crystal & space group & system & experimental value & method & remark & result \\
\hline
HfNbIn & I4mm & (110) surface, 17.5 Å thick layer & - & HSE06 & - & electronic density of states near the Fermi level (within about 0.2 eV) 0.891 states/eV per atom \\
NbCu₂Zn₃ & P4/mmm & (110) surface, 6.0 Å thick layer & - & LDA & doubtful & electronic density of states near the Fermi level (within about 0.2 eV) 0.690 states/eV per atom \\
NaLiMgCoF₆ & R3 & - & - & mBEEF & doubtful: the cell isn't fully relaxed & formation energy from the elements -3.04 eV/atom \\
TaCo₅ & Cmmm & (100) surface, 7.1 Å thick layer & - & LDA & - & magnetic moment per atom 0.89 μ_B/atom \\
MgYPd & P6̄2m & (101̄0) surface, 19.2 Å thick layer & - & GGA-PBEsol & - & electronic density of states near the Fermi level (within about 0.2 eV) 0.815 states/eV per atom \\
In₇GaP₆As₂ & Pm & neutral In-on-As antisite (next to 4 In), 32-atom supercell & - & r²SCAN & - & average outward movement of the atoms coordinating the defect site 0.111 Å; largest host-atom relaxation distance 0.170 Å \\
ScRh₂Si₂ & I4/mmm & Ag dopant on a Rh site, 1 of 10 replaced & - & GGA-PBEsol & - & substitution energy 2.35 eV \\
TiGeO₄ & I4̄m2 & (100) surface, 5.6 Å thick layer & - & r2SCAN+SOC & doubtful: it includes the strain energy of another functional's geometry & surface formation energy 0.85 J/m^2 \\
Lu₂Si₂O₇ & P4₃2₁2 & - & volume = 11.70 Å³/atom (293 K, diffraction) & r²SCAN & - & average volume per atom 11.7 Å3/atom \\
CrPt₆Au & P4/mmm & Ga dopant on an Au site, 1 of 4 replaced & - & r²SCAN & - & electronic density of states near the Fermi level (within about 0.4 eV) 0.997 states/eV per atom; near-E_F spin polarization 28.40 %; highest spin magnetic moment among all atomic sites 2.984 Bohr magnetons \\
RbCd₄P₂Bi & C2/m & - & - & GGA-PBEsol & - & average volume per atom 27.4 Å3/atom \\
K₂SrNiN₆O₁₂ & Fm3̄ & - & - & PBEsol+U & - & highest spin magnetic moment among all atomic sites 1.567 Bohr magnetons \\
weberite Na₂NiFeF₇ & - & Co dopant on a Ni site, 1 of 4 replaced & - & r2SCAN+rVV10 & not the ground state & calculated largest gap near E_F 0.546 eV; calculated E_LUMO − E_HOMO 0.436 eV \\
IrCu & Fddd & - & - & HSE06 & - & electronic density of states near the Fermi level (within about 0.4 eV) 0.582 states/eV per atom \\
TiTaSn & - & (001) film, about 7 Å thick, with Al for the outermost Sn & - & vdW-DF2 & - & electronic density of states near the Fermi level (within about 0.2 eV) 1.448 states/eV per atom \\
CaCu₂Bi₂O₄Se₂ & I4/mmm & neutral Bi vacancy, 33-atom simulation cell, with respect to the elemental phases & - & PET-OMat-S (machine-learned potential) & doubtful: it includes the strain energy of another functional's geometry & formation energy E_f 6.41 eV \\
FeSi-type RuSi & P2₁3 & Re dopant on a Ru site, 1 of 16 replaced & - & r²SCAN & - & substitution energy 0.94 eV \\
NiC₄N₆ & P4₂/mnm & B dopant on a C site, 1 of 16 replaced & - & r²SCAN & - & net spin magnetisation per cell 9 Bohr magnetons; highest spin magnetic moment among all atomic sites 1.749 Bohr magnetons \\
tetragonal HfO₂ & - & Gd dopant on a Hf site, 1 of 8 replaced & - & rev-vdW-DF2+U+SOC & - & net spin magnetisation per cell 5.972 Bohr magnetons; highest spin magnetic moment among all atomic sites 6.789 Bohr magnetons; maximum on-site orbital magnetic moment (absolute value) 0.007 Bohr magnetons \\
AuHS & Aem2 & sheet, 3 layers & - & vdW-DF3-opt2 & - & E_vac − E_CBM 3.18 eV \\
SrGa₂Al₆ & P4/mmm & neutral Al-on-Ga antisite, 36-atom supercell & - & r2SCAN+D3(BJ) & - & electronic density of states near the Fermi level (within about 0.4 eV) 0.393 states/eV per atom \\
Cs₂MnF₅ & P4/mmm & Mg dopant on a Mn site, 1 of 4 replaced & - & HSE06 & not the ground state & calculated largest gap near E_F 3.433 eV; calculated E_LUMO − E_HOMO 3.433 eV; net spin magnetisation per cell 11 Bohr magnetons; highest spin magnetic moment among all atomic sites 3.443 Bohr magnetons \\
Ti5MoZn4 & P4/mmm & (110) surface, 8.9 Å film & - & GGA-PBEsol & - & electron work function 4.52 eV \\
Li₃NbO₄ & Pmn2₁ & (110) surface, 8.5 Å thick layer & - & GGA-PBEsol & - & surface formation energy 0.49 J/m^2 \\
Ta₂Co₃Au₂ & R3̄m & (0001) surface, 19.9 Å thick layer & - & r²SCAN & doubtful: the cells may be in different spin or electronic states, so their differences needn't come from the stated change & surface formation energy 1.36 J/m^2 \\
Hf₃Ni₂Ge₄ & C2/m & - & - & PET-OMat-S (machine-learned potential) & - & formation energy from the elements -0.56 eV/atom \\
Th3P4-type La₃Se₄ & - & - & - & optB88-vdW & - & electronic density of states near the Fermi level (within about 0.4 eV) 0.633 states/eV per atom \\
Ge6SSe4Te & P3m1 & neutral S-on-Se antisite (site 1 of 4), 36-atom cell & - & optB86b-vdW & - & calculated largest gap near E_F 0.257 eV; calculated E_LUMO − E_HOMO 0.257 eV \\
Pd8CuGe2 & Immm & - & - & GGA-PBEsol & - & bulk modulus 182 GPa \\
GaAlNP & P3m1 & (112̄0) surface, 7.0 Å thick layer & - & HSE06+D3(BJ) & - & calculated band gap 2.02 eV \\
SrMgPdAg & R3m & - & - & r²SCAN & - & formation energy from the elements -0.44 eV/atom \\
VCoGe & Pnma & (010) surface, 7.3 Å thick layer & - & GGA-PBEsol & - & electron work function 4.75 eV \\